Ni3GeSi2 [Pm, no. 6]; GGA-PBEsol; density of states within about 0.4 eV of the Fermi energy: 0.312 states/eV per atom
Sc-Mn-Sn compound ScMn6Sn6 [P6/mmm, no. 191], ferromagnetic (10-11) sheets with alternating magnetization; GGA-PBE; density of states within about 0.4 eV of the Fermi energy: 0.829 states/eV per atom; maximum local spin moment: 3.171 μB [measured: ScMn6Sn6 (P6/mmm): ordered moment = 2.19 μB (for Mn, 2 K, neutron diffraction)]
Hf2MoWSi8 [C222]; WC; density of states within about 0.4 eV of the Fermi energy: 0.299 states/eV per atom
SnSi5C4Ge2 [P3m1], +1% biaxial strain in the (10-10) plane; rev-vdW-DF2; density of states within about 0.4 eV of the Fermi energy: 0.171 states/eV per atom
cobalt oxide (Co5O8) [F-43m, no. 216]; GGA-PBEsol (remark: doubtful); density of states within about 0.4 eV of the Fermi energy: 0.666 states/eV per atom; DOS spin polarization near E_F: -55.01 %
tantalum tungsten chromium carbide (TaWCrC) [P-6m2, no. 187]; rSCAN; density of states within about 0.4 eV of the Fermi energy: 0.679 states/eV per atom
Ti-Nb-Al compound Ti3Nb2Al3 [P6_3/mcm, no. 193]; GGA-PBE; density of states within about 0.4 eV of the Fermi energy: 0.868 states/eV per atom
Hf-Zr-Ti-W compound HfZrTi2W8 [P3m1, no. 156], -1.2% (0001) biaxial strain; GGA-PBE; density of states within about 0.4 eV of the Fermi energy: 0.592 states/eV per atom; total energy per atom referenced to zero strain: 6.064 meV per atom; average in-plane stress (tensile positive): -4.557 GPa
Ca5Ge3H [I4/mcm]; r2SCAN meta-GGA (remark: doubtful); density of states within about 0.4 eV of the Fermi energy: 0.420 states/eV per atom
Sb3B5N8 [P3m1, no. 156]; PBE+D3(BJ); density of states within about 0.4 eV of the Fermi energy: 0.101 states/eV per atom
W3VGeSi7 [Cm]; LAK; density of states within about 0.4 eV of the Fermi energy: 0.232 states/eV per atom
copper manganese antimonide (CuMnSb) [I-4m2, no. 119], +0.75% (110) biaxial strain; GGA-PBEsol; density of states within about 0.4 eV of the Fermi energy: 0.402 states/eV per atom; maximum local spin moment: 3.742 μB; total energy per atom referenced to zero strain: 0.386 meV per atom; average in-plane stress (tensile positive): 0.674 GPa [measured: unstrained CuMnSb (cubic half-Heusler, F-43m): ordered moment = 3.95 μB (for Mn)]
Mg2Pt [P6222], +2% biaxial strain in the (10-10) plane, other dimensions held; r2SCAN meta-GGA; density of states within about 0.4 eV of the Fermi energy: 0.341 states/eV per atom; total energy per atom referenced to zero strain: 9.059 meV per atom; average in-plane stress (tensile positive): 3.716 GPa
Pb2HfNbO6 [P4/mmm], P4/mmm order with 67% unlike pairs; r2SCAN meta-GGA; density of states within about 0.4 eV of the Fermi energy: 0.404 states/eV per atom; energy per atom referenced to the Fm-3m atomic arrangement: 0.227 meV per atom
Au-Ag-In compound AuAg9In2 [P4/mmm, no. 123], +2.4% (100) biaxial strain; GGA-PBEsol; density of states within about 0.4 eV of the Fermi energy: 0.266 states/eV per atom; average in-plane stress (tensile positive): 1.816 GPa
hafnium zirconium titanium nitride (Hf3Zr3TiN7) [I4mm, no. 107], -3.6% (100) biaxial strain; GGA-PBE; density of states within about 0.4 eV of the Fermi energy: 0.330 states/eV per atom; total energy per atom referenced to zero strain: 53.69 meV per atom; average in-plane stress (tensile positive): -21.27 GPa
L12 Fe3Al [Pm-3m, no. 221], ferromagnetic configuration; GGA-PBEsol; density of states within about 0.4 eV of the Fermi energy: 0.735 states/eV per atom; DOS spin polarization near E_F: -20.31 %; maximum local spin moment: 2.257 μB [measured: Fe3Al (ordered bcc, Fm-3m): ordered moment = 2.14 μB (for Fe, Fe site with eight Fe neighbours)]
PdNi7Ge4Si4 [Pm, no. 6], +0.75% (001) biaxial strain; GGA-PBEsol; density of states within about 0.4 eV of the Fermi energy: 0.326 states/eV per atom
Sb8Se3Te [P3m1, no. 156], using the Bi8Se3Te cell parameters; DFT-LDA (remark: doubtful); density of states within about 0.4 eV of the Fermi energy: 0.470 states/eV per atom
Cu2Cd [P63/mmc]; SCAN; density of states within about 0.4 eV of the Fermi energy: 0.336 states/eV per atom
V4AlC3 MAX phase [P63/mmc], +4.5% biaxial strain in the (0001) plane; GGA-PBEsol; density of states within about 0.4 eV of the Fermi energy: 0.572 states/eV per atom
tungsten vanadium silicide (W3VSi8) [C2/m, no. 12]; GGA-PBE; density of states within about 0.4 eV of the Fermi energy: 0.244 states/eV per atom
orthorhombic TiNiSi [Pnma]; SCAN; density of states within about 0.4 eV of the Fermi energy: 0.486 states/eV per atom
WPtSi [Pnma]; PBE+rVV10L; density of states within about 0.4 eV of the Fermi energy: 0.551 states/eV per atom
hafnium zirconium tantalum oxide (HfZr2TaO8) [C222, no. 21]; GGA-PBEsol (remark: doubtful); density of states within about 0.4 eV of the Fermi energy: 0.297 states/eV per atom
ruthenium cobalt palladium silicide (RuCo2PdSi8) [P4/mmm, no. 123]; r2SCAN meta-GGA; density of states within about 0.4 eV of the Fermi energy: 0.303 states/eV per atom
HfZrTi2Ge4Si4 [C222], -1.5% uniaxial strain along [010]; DFT-LDA; density of states within about 0.4 eV of the Fermi energy: 0.358 states/eV per atom
Ru2P [Pnma], -1% biaxial strain in the (001) plane; GGA-PBE; density of states within about 0.4 eV of the Fermi energy: 0.863 states/eV per atom
titanium molybdenum nitride (TiMoN) [C2/c, no. 15]; GGA-PBEsol; density of states within about 0.4 eV of the Fermi energy: 0.575 states/eV per atom
cobalt tungsten phosphide (CoWP) [Pnma, no. 62], uniaxial strain ε = -1% along [010]; r2SCAN meta-GGA; density of states within about 0.4 eV of the Fermi energy: 0.565 states/eV per atom; total energy per atom referenced to zero strain: 1.016 meV per atom; uniaxial stress σ (positive in tension): -2.554 GPa
Sn3Ge3P8 [R-3m, no. 166]; GGA-PBE; density of states within about 0.4 eV of the Fermi energy: 0.491 states/eV per atom; isotropic shear modulus μ (Hill approximation): 10.88 GPa; VRH Young's modulus: 30.93 GPa; elastic stiffness constant C11: 85.32 GPa; elastic stiffness constant C12: 58.48 GPa; elastic stiffness constant C13: 53.79 GPa
hafnium zirconium titanium selenide (HfZrTi2Se8) [Pmm2, no. 25], +2% (001) biaxial strain; PBE+rVV10L (remark: doubtful: the average over energy may be far from the value at the Fermi level itself, and can even change the other way); density of states within about 0.4 eV of the Fermi energy: 0.328 states/eV per atom